Calculated properties

AlSnF5 (Immm, no. 71) was studied in r2SCAN+rVV10, where its volume equals 14.7 Å³/atom.
Within r²SCAN, ordered BeTe0.75Se0.25 (P-43m, no. 215) (temperature: 300, carriers: electrons, doping: 19) is found to have a ratio of the best axis's peak power factor with electrons at 300 K by AMSET to the worst axis's at that doping of 1.0, a peak figure of merit with electrons at 300 K for an assumed lattice of 0.31, an electrons' deformation potential of 1.9 eV and an electronic permittivity, as AMSET was given it of 6.6.
The (0001) surface of TlFeMo2O8 (P-3) was studied in r2SCAN+U, where its surface energy equals 0.19 J/m2.
KBa4O5 (Immm, no. 71) was studied in GGA-PBEsol (remark: the magnetic order is undecided), where its largest atomic moment equals 0.21 μB, its magnetisation equals 0.05 T, its size of the spin polarisation at Fermi level equals 77 % and its lead of parallel spins over the best other order equals 1 meV per magnetic atom.
Within r2SCAN+rVV10, the (1 0 -1) Tl4SiS4 surface (Cc, no. 9) is found to have a surface energy of 0.25 J/m2.
TlPt2S3 (P-3m1) was studied in r²SCAN, where its density equals 8.56 g/cm³, its energy above competing phases equals -38 meV/atom and its cohesive energy equals 4.27 eV/atom.
Within the Boltzmann equation for a metal (r2SCAN, scaled by Ziman's formula, with PBEsol's spin-orbit correction), HfAl4C4 (P-3m1, no. 164) is found to have a phonon-limited resistivity at 77 K by Ziman's formula in r2SCAN, with any correction for spin-orbit coupling of 10.28 μΩ cm.
Within HSE, Rb2Li2SiO4 (P-1) is found to have a calculated least direct gap of 5.82 eV and a calculated band gap with spin-orbit coupling of 5.73 eV.
Ca2LaN (R-3m, no. 166) was studied in r²SCAN, where its density equals 3.32 g/cm³, its energy above competing phases equals 86 meV/atom, its cohesive energy equals 3.91 eV/atom and its states at Fermi level equals 0.76 per eV per atom.
Within r²SCAN, Sc3ZnO (Pm-3m, no. 221) is found to have a density of 4.37 g/cm³, an energy above competing phases of -53 meV/atom, a cohesive energy of 4.80 eV/atom and a states at Fermi level of 0.42 per eV per atom.
Within GGA-PBEsol, CaRhBi (Pnma, no. 62) is found to have a density of 8.65 g/cm³, an energy above competing phases of 12 meV/atom and a states at Fermi level of 0.52 per eV per atom.
KCuZrTe3 (Cmcm) was studied in r²SCAN, where its formation energy equals -0.96 eV/atom.
AgCuGa2Te2S2 (C2, no. 5) was studied in r2SCAN+rVV10, where its density equals 5.49 g/cm³, its energy above competing phases equals 77 meV/atom and its cohesive energy equals 3.50 eV/atom.
Within optB86b-vdW, alpha-ZrPt is found to have a volume of 19.0 Å³/atom. In the lab, ZrPt (Pm-3m) shows a volume of 18.13 Å³/atom (diffraction).
Within r2SCAN+rVV10, MgZn2S3 (Cmc21, no. 36) is found to have a shear modulus of 28 GPa and a Young's modulus of 75 GPa.
Within Boltzmann equation in the hybrid HSE06, with Cd's mass set to 24.3, CdSiN2 (Pna21, no. 33) (temperature: 300, mass of: Cd, mass: 24.3) is found to have a share of the lattice thermal conductivity that is tunnelling between modes at 300 K by the Boltzmann equation in HSE06, with one element's mass changed of 0.76 %, a share of the heat-carrying phonons' scattering that is by four-phonon collisions at 300 K by the Boltzmann equation in HSE06, with one element's mass changed of 2.7 %, a free path beyond which half of the heat is carried at 300 K by the Boltzmann equation in HSE06, with one element's mass changed of 223.5 nm, a lattice thermal conductivity along a at 300 K by the Boltzmann equation in HSE06, with one element's mass changed of 37.58 W/(m K), a lattice thermal conductivity along b at 300 K by the Boltzmann equation in HSE06, with one element's mass changed of 44.43 W/(m K) and a lattice thermal conductivity along c at 300 K by the Boltzmann equation in HSE06, with one element's mass changed of 44.50 W/(m K).
BeSnSb2 (I-42d, no. 122) was studied in a fit to the RPA's screening (on r2SCAN's bands), where its inverse range of the screening equals 1.16 Å⁻¹.
Within Boltzmann equation in r2SCAN+rVV10, with S's mass set to 79, BaCu2GeS4 (P3121, no. 152) (temperature: 300, mass of: S, mass: 79.0) is found to have a share of the lattice thermal conductivity that is tunnelling between modes at 300 K by the Boltzmann equation in r2SCAN, with one element's mass changed of 13.00 %, a share of the heat-carrying phonons' scattering that is by four-phonon collisions at 300 K by the Boltzmann equation in r2SCAN, with one element's mass changed of 6.0 %, a free path beyond which half of the heat is carried at 300 K by the Boltzmann equation in r2SCAN, with one element's mass changed of 54.7 nm, a lattice thermal conductivity along a at 300 K by the Boltzmann equation in r2SCAN, with one element's mass changed of 1.81 W/(m K), a lattice thermal conductivity along b at 300 K by the Boltzmann equation in r2SCAN, with one element's mass changed of 1.81 W/(m K) and a lattice thermal conductivity along c at 300 K by the Boltzmann equation in r2SCAN, with one element's mass changed of 1.77 W/(m K).
Within r²SCAN, Pt6AuSn (Fm-3m, no. 225) is found to have a net magnetic moment of 0.00 μB/atom.
Within r2SCAN, with independent particles, Sc2Ni2Tl (Cmmm, no. 65) is found to have a film's extinction coefficient k at 365 nm of 2.82 and a film's refractive index n at 365 nm of 2.43.
Sc2CuAl2 (C2/m, no. 12) was studied in r²SCAN, where its volume equals 18.6 Å³/atom.
Within r2SCAN+U, Mg2CoNb2O8 (C2/c) (remark: the magnetic order is undecided) is found to have a largest atomic moment of 2.61 μB, a magnetisation of 0.24 T and a lead of parallel spins over the best other order of 0.0 meV per magnetic atom.
Within r²SCAN, the (1 1 0) Mg2Pt surface (I4/mcm, no. 140) is found to have a work function of 3.47 eV.
Within r²SCAN, CaTeO3 (P21) is found to have a lattice thermal conductivity along a at 300 K by the Boltzmann equation in r2SCAN of 0.70 W/(m K), a lattice thermal conductivity along b at 300 K by the Boltzmann equation in r2SCAN of 1.19 W/(m K), a lattice thermal conductivity along c at 300 K by the Boltzmann equation in r2SCAN of 1.27 W/(m K), a free path beyond which half of the heat is carried at 300 K by the Boltzmann equation in r2SCAN of 25.6 nm, a mean lattice thermal conductivity with one isotope of each element at 300 K by the Boltzmann equation in r2SCAN of 1.04 W/(m K) and a share of the heat-carrying phonons' scattering that is by four-phonon collisions at 300 K by the Boltzmann equation in r2SCAN of 14.9 %.